First-principles data

* NiIrGe2 [P21/m], (010) surface, 7.2 Å film: r²SCAN (remark: doubtful: it includes the strain energy of another functional's geometry) surface energy 1.71 J/m2
* Nb2PdO3S3 [Cm]: TPSS density of states within about 0.4 eV of the Fermi level 0.118 states/eV per atom
* W2S3Se [Pm]: PBE+D3(BJ) lattice constant a 7.142 Å, lattice constant b 3.188 Å, lattice constant c 9.660 Å, density 8.311 g/cm³, mean distance to the nearest neighbour 2.426 Å, β of the conventional cell 99.50 °
* GeSi3C3Sn [Cm]: GGA-PBEsol calculated band gap 0.00 eV
* AlNi4La [P-6m2], point defect Cd_Al, 1 in 6: GGA-PBEsol lattice constant a 5.125 Å, lattice constant c 3.858 Å, mean distance from the doped site to its 6 nearest neighbours 2.535 Å, change in volume per atom 1.193 %
* ZrTiSe4, Sb substituting for Se (next to 2 Ti and 1 Zr) in a sheet, 1 in 24: DFT-LDA work function 5.64 eV
* NiMn5Co6Fe4 [Fmmm]: PET-OMat-S (machine-learned potential) bulk modulus 136 GPa
* zinc germanium nitride [R-3m], (10-10) surface, 4.3 Å film: GGA-PBEsol calculated band gap 0.00 eV; vs measured: bulk ZnGeN2 (beta-NaFeO2-type orthorhombic, Pna21): band gap = 3.4 eV (powder, UV-vis diffuse reflectance)
* ordered WSe1.5Te0.5 [P21/m], two-dimensional structure, 2 layers: DFT-LDA electron affinity 3.49 eV
* ordered GeS0.25Se0.75, point defect I_S in a sheet, 1 in 4: HSE03 (remark: doubtful: the step to a band edge, which was taken from another method's bands, may not hold here) calculated gap between filled and empty levels 0.000 eV
* W2NbSi6 [C222]: GGA-PBEsol density of states within about 0.4 eV of the Fermi level 0.240 states/eV per atom
* cubic perovskite strontium titanate: r²SCAN volume 12.0 Å³/atom; vs measured: volume = 11.91 Å³/atom (diffraction)
* PtSnS2Se2 [Pm]: r²SCAN hole mass (harmonic mean over directions) 0.333 m_e
* NbLiS3 [R3c], (11-20) surface, 9.5 Å film: HSE06@PBE ionization energy 6.99 eV
* chalcopyrite zinc germanium phosphide, point defect Va_P (q = 0), 32-atom cell: GGA-PBEsol (remark: doubtful: the moment doesn't fit the electron count, so bands are partly filled on this k-mesh) net spin moment of the cell 0.566 μB, largest spin moment on one atom 0.061 μB
* Pt3Se5S [R3], two-dimensional structure, 1 layer: DFT-LDA (remark: doubtful: it includes the strain energy of another functional's geometry) energy of formation -0.34 eV/atom
* Tl2Ag2AsCl [Pmn21]: GGA-PBE lattice constant a 4.579 Å, lattice constant b 9.208 Å, lattice constant c 8.288 Å, density 6.984 g/cm³, mean distance to the nearest neighbour 2.688 Å, shortest distance between two atoms 2.432 Å
* anatase hafnium oxide: AM05 energy of formation -3.55 eV/atom; vs measured: HfO2 (phase not stated): formation enthalpy = -1113.7 kJ/mol
* Al2B4PN5 [C222], neutral O interstitial, 24-atom cell: HSE06@PBE calculated widest gap near the Fermi level 3.393 eV, calculated gap between filled and empty levels 3.393 eV
* bixbyite gadolinium oxide, point defect Cl_O, 1 in 24: GGA-PBEsol net spin moment of the cell 111 μB, largest spin moment on one atom 6.775 μB
* Ti4HfRuC2N4 [C2]: r²SCAN density 7.524 g/cm³, mean distance to the nearest neighbour 2.092 Å, lattice constant a 5.303 Å, lattice constant b 9.245 Å, lattice constant c 5.263 Å, β of the conventional cell 109.5 °
* ordered BiBr0.5I2.5 [Cm]: PBE+D3(BJ) calculated band gap 2.17 eV
* NiCoFe2 [P4/mmm], (110) surface, 4.0 Å film: r²SCAN (remark: doubtful: the cells may differ in a second way, such as a distortion that only some of them made, so their differences needn't come from the stated change) density of states within about 0.2 eV of the Fermi level 0.467 states/eV per atom, spin polarisation near the Fermi level -49.71 %, largest spin moment on one atom 3.039 μB
* Al2Rh [P4/mmm], point defect Va_Rh (q = 0), 24-atom cell: r²SCAN mean outward shift of the defect site's first shell of neighbours -0.027 Å, largest shift of a host atom 0.085 Å
* TiRuO4 [Cmmm], (100) surface, 6.4 Å film: SevenNet-l3i5 (machine-learned potential) surface energy 0.80 J/m2
* ordered Hf0.75Zr0.25N [Pm-3m], point defect Sn_Zr, 1 in 4: r2SCAN+rVV10 density of states within about 0.4 eV of the Fermi level 0.306 states/eV per atom
* NaAgH2F4 [C2/m]: GGA-PBEsol volume 12.9 Å³/atom
* GaScO3 [C2/m], (100) surface, 12.7 Å film: GGA-PBE electron affinity 3.04 eV
* Zn6HgCdSe8 [Cm]: GGA-PBE hole mass (harmonic mean over directions) 0.196 m_e, energy of mixing from CdZn3Se4 and HgZn3Se4 in the P3m1 structure 0.026 meV/atom
* Co6MgSi5Ge [P-6m2]: GGA-PBEsol density 6.421 g/cm³, mean distance to the nearest neighbour 2.344 Å, lattice constant a 4.868 Å, lattice constant c 7.448 Å, mean distance from Ge to its 6 nearest neighbours 2.358 Å, mean distance from Si to its 6 nearest neighbours 2.397 Å
* alpha-zirconium monosilicide, (010) surface, 7.6 Å film: PET-OMat-S (machine-learned potential) surface energy 1.79 J/m2
* SnCdI3Br [Cm], two-dimensional structure, 2 layers: DFT-LDA cleavage energy 0.19 J/m2